DFT results

* nickel monosilicide, (001) slab, around 11 angstroms thick, outermost silicon swapped out for germanium: PBEsol density of states within about 0.2 eV of the Fermi level 0.396 states/eV per atom
* TaPbS2(11-20) surface (P63/mmc), 6.8-Å-thick slab: r2SCAN+SOC (remark: doubtful) density of states within about 0.2 eV of the Fermi level 0.281 states/eV per atom
* nickeline (NiAs) (P63/mmc), (10-10) surface, 6.3 Å film: PBE density of states within about 0.2 eV of the Fermi level 0.877 states/eV per atom
* Pd3Ni(001) surface (C2/c), 6.6-Å-thick slab: vdW-DF-cx density of states within about 0.2 eV of the Fermi level 1.819 states/eV per atom, spin polarisation near the Fermi level -66.46 %, largest spin moment on one atom 0.990 μB
* rutile molybdenum dioxide(100) surface (P42/mnm), 11.7-Å-thick slab: LDA density of states within about 0.2 eV of the Fermi level 0.955 states/eV per atom, spin polarisation near the Fermi level 14.39 %, largest spin moment on one atom 1.177 μB
* TiNiGa (P-62m), (10-10) surface, 17.4 Å film: PW91 density of states within about 0.2 eV of the Fermi level 0.758 states/eV per atom
* Fe2CoNi(100) surface (I-4m2), 3.5-Å-thick slab: PBE density of states within about 0.2 eV of the Fermi level 1.015 states/eV per atom, spin polarisation near the Fermi level -66.27 %, largest spin moment on one atom 2.936 μB
* ordered W0.5Mo0.5N (P3m1): PBEsol density of states within about 0.2 eV of the Fermi level 0.645 states/eV per atom, shear modulus (Hill average) 77.31 GPa, Young's modulus (Hill average) 213.7 GPa, elastic constant C11 374.8 GPa, elastic constant C12 208.4 GPa, elastic constant C13 250.7 GPa
* hcp osmium(10-11) surface, 12.5-Å-thick slab: PBE density of states within about 0.2 eV of the Fermi level 0.851 states/eV per atom
* PtNiGeSi(010) surface (P21/m), 7.1-Å-thick slab: r²SCAN density of states within about 0.2 eV of the Fermi level 0.493 states/eV per atom
* AgCu2Sn(100) surface (Pmn21), 4.4-Å-thick slab: revPBE density of states within about 0.2 eV of the Fermi level 0.412 states/eV per atom
* AgP2VSe6 (C2), nanosheet, 1-layer slab: rev-vdW-DF2 (remark: doubtful: the cell's symmetry or starting geometry may have kept it from a lower structure) density of states within about 0.2 eV of the Fermi level 0.504 states/eV per atom, spin polarisation near the Fermi level 99.99 %
* hcp yttrium(10-11) surface, 8.2-Å-thick slab: LDA density of states within about 0.2 eV of the Fermi level 2.116 states/eV per atom
* GaAl2 (Immm): r²SCAN density of states within about 0.2 eV of the Fermi level 0.369 states/eV per atom
* WAs(110) surface (I41md), 3.5-Å-thick slab: PBEsol density of states within about 0.2 eV of the Fermi level 1.094 states/eV per atom
* Ti3Nb(100) surface (I4/mmm), 8.0-Å-thick slab: PBEsol density of states within about 0.2 eV of the Fermi level 1.961 states/eV per atom
* HfWO4(100) surface (Cmmm), 10.2-Å-thick slab: RPBE density of states within about 0.2 eV of the Fermi level 0.478 states/eV per atom
* Ni2GaSb(100) surface (Pmn21), 5.5-Å-thick slab: PBE density of states within about 0.2 eV of the Fermi level 0.655 states/eV per atom
* Mn3Ga (P63/mmc): LDA density of states within about 0.2 eV of the Fermi level 1.428 states/eV per atom, spin polarisation near the Fermi level 41.59 %, largest spin moment on one atom 0.740 μB [expt.: Mn3Ga (I4/mmm): ordered moment = 3 μB (powder, for Mn, neutron diffraction)]
* ordered NiSi0.5Ge0.5(010) surface (Pmc21), 11.5-Å-thick slab: PBE density of states within about 0.2 eV of the Fermi level 0.503 states/eV per atom
* PdTaNbS6 (Cm): rev-vdW-DF2 density of states within about 0.2 eV of the Fermi level 0.161 states/eV per atom
* niobium monocarbide(10-10) surface (P63/mmc), 12.8-Å-thick slab: PBE density of states within about 0.2 eV of the Fermi level 0.490 states/eV per atom
* NiSb2 (Pnnm), (010) surface, 12.7 Å film: r²SCAN density of states within about 0.2 eV of the Fermi level 0.514 states/eV per atom
* ScTiN2(010) surface (Pmmn), 6.6-Å-thick slab: AM05 density of states within about 0.2 eV of the Fermi level 0.318 states/eV per atom
* Ru2NiSi6(100) surface (Immm), 5.8-Å-thick slab: PBE density of states within about 0.2 eV of the Fermi level 0.469 states/eV per atom
* NbSTe (R3m): rSCAN density of states within about 0.2 eV of the Fermi level 1.018 states/eV per atom, mean Fermi velocity 2.097 10⁵ m/s
* antimony, (10-11) slab, with a thickness of about 11 Å: PBEsol (remark: doubtful: a label or description may not fit the structure that was computed) density of states within about 0.2 eV of the Fermi level 0.145 states/eV per atom
* MoGeO4(010) surface (Cmmm), 13.4-Å-thick slab: PBE (remark: not the ground state; doubtful) density of states within about 0.2 eV of the Fermi level 0.349 states/eV per atom, spin polarisation near the Fermi level 61.90 %
* VNiSi (F-43m): WC density of states within about 0.2 eV of the Fermi level 1.319 states/eV per atom, mean Fermi velocity 1.297 10⁵ m/s, spin polarisation near the Fermi level 87.07 %, largest spin moment on one atom 0.829 μB
* Zr2TiN3(001) surface (I4/mmm), 20.3-Å-thick slab: r2SCAN+rVV10 density of states within about 0.2 eV of the Fermi level 0.354 states/eV per atom
* TiSi2, (010) film, about 10 Å thick: PBE density of states within about 0.2 eV of the Fermi level 0.543 states/eV per atom
* TiSiGe(001) surface (P2/c), 4.2-Å-thick slab: revPBE density of states within about 0.2 eV of the Fermi level 0.460 states/eV per atom